Simulation summary

We ran LAK on the (010) surface of Bi₃SbSeTe₅ (Cm) (thickness t = 6.5 Å) (remark: doubtful: the cells may differ in a second way, such as a distortion that only some of them made, so their differences needn't come from the stated change) and found that its CBM depth below vacuum is 4.2 eV. When a neutral native Mo interstitial in MoS₂Se₂Ti (P3m1) (supercell size: 24 atoms) is calculated with r2SCAN, the near-Fermi-level density of states (DOS, window half-width ≈ 0.4 eV) is 0.365 states/eV per atom. We ran PBEsol on the (110) surface of B2 FeCo (Pm-3m) (7.9 Å film) and found that its net magnetic moment μ is 2.2 Bohr magnetons per atom. We ran PBE on the (110) surface of HfTiGe2Si2 (F222) (8.6 Å film) and found that its near-Fermi-level density of states (DOS, window half-width ≈ 0.2 eV) is 0.620 states/eV per atom. When the (10-10) surface of wurtzite AlP (P63mc) (6.7 Å film) is calculated with r2SCAN, the CBM depth below vacuum is 3.9 eV. When the (10-10) surface of CoAg intermetallic (R-3m) (thickness t = 3.9 Å) is calculated with PBE, the surface energy γ is 1.2 J/m^2. We ran PBE on a Nb dopant on a Zr site in CHfNZr (R3m) (substitution level 1/7) and found that its cell parameter a is 3.260 Å, its unit-cell parameter c is 16.01 Å, its mean distance between the dopant and its 6 nearest neighbours is 2.301 Å and its ΔV/V (per-atom volumes) is -0.933 %. When the (100) surface of TiTaAl₄ intermetallic (P2/m) (thickness t = 12.1 Å) is calculated with r2SCAN (remark: doubtful: it includes the strain energy of another functional's geometry), the surface energy γ is 1.8 J/m^2. We ran PET-MAD-S 1.6 (machine-learned potential) on B20 AlPt and found that its mean atomic volume is 15 Å3/atom. When a free-standing 2D crystal of ordered PtSe₀.₇₅S₀.₂₅Te is calculated with r2SCAN (remark: doubtful), the CBM depth below vacuum is 4.9 eV. When a neutral Ga vacancy (site 5 of 6) in Ga6N3P2As (P1) (24-atom cell) is calculated with PBE, the near-Fermi-level density of states (DOS, window half-width ≈ 0.4 eV) is 0.129 states/eV per atom. When a neutral vacant Si site (next to 1 C) in CSi₇ (P-43m) (supercell size: 32 atoms) is calculated with GFN1-xTB (tight binding), the near-Fermi-level density of states (DOS, window half-width ≈ 0.4 eV) is 0.326 states/eV per atom. Experimentally, HfTiO4 (orthorhombic alpha-PbO2 type, disordered, Pbcn) has a formation enthalpy of -2034 kJ/mol (powder, 298 K, oxide-melt solution calorimetry with tabulated oxide enthalpies). When HfTiO4 (P21212) is calculated with revPBE (remark: doubtful: it includes the strain energy of another functional's geometry), the formation enthalpy is -3.1 eV atom⁻¹. We ran PBE on niobium vanadium silicide (NbV₂Si₆) (C222) and found that its formation enthalpy is -0.5 eV atom⁻¹. When zinc tungsten oxide (ZnWO₄) (C2/c) is calculated with PBE, the calculated band-gap energy is 3.1 eV. When PdSSe (P2₁3) is calculated with LAK (remark: doubtful: it includes the strain energy of another functional's geometry), the mixing enthalpy with respect to Pa-3 PdSe₂ and Pa-3 PdS₂ is 18.44 meV/atom. We ran r2SCAN+D3(BJ) on a neutral interstitial Cu atom in tin carbide (SnC) (P6₃mc) (supercell size: 32 atoms) and found that its calculated max. energy gap near E_F is 0.846 eV and its calculated highest occupied to lowest unoccupied eigenvalue gap is 0.000 eV. We ran PBE on a (100)-cut slab of ordered Mg₀.₇₅Zn₀.₂₅O (t ≈ 8 Å, outermost Mg atoms replaced with Cu) and found that its WF is 5.2 eV. When the (0001) surface of RhPd2 (P-3m1) (13.5 Å film) is calculated with PBE, the WF is 5.1 eV. We ran PBE on the (100) surface of yttrium aluminum tin germanide (Y₂AlSnGe₂) (C2/m) (thickness t = 20.8 Å) and found that its surface energy γ is 1.1 J/m^2. We ran revPBE on the (110) surface of Mn₂ZnAl intermetallic (P4/mmm) (thickness t = 3.8 Å) and found that its near-Fermi-level density of states (DOS, window half-width ≈ 0.2 eV) is 0.916 states/eV per atom, its degree of spin polarisation around E_F is -52.59 % and its max. atomic spin moment m_s is 3.427 μB. When a neutral vacant Si site (next to 4 Ge) in CGeSi₂ (Pmm2) (pure-element reservoirs, 32-atom supercell) is calculated with PBEsol (remark: doubtful), the formation energy E_f is 0.1 eV. When the (11-20) surface of OSSc₂Se (P6₃mc) (thickness t = 3.6 Å) is calculated with LDA, the CBM depth below vacuum is 4.2 eV. We ran r2SCAN+D4 on a Si dopant on a Ga site in AlAs₃BGa (P3m1) (substitution level 1/9) and found that its substitution energy E_sub is 1.3 eV.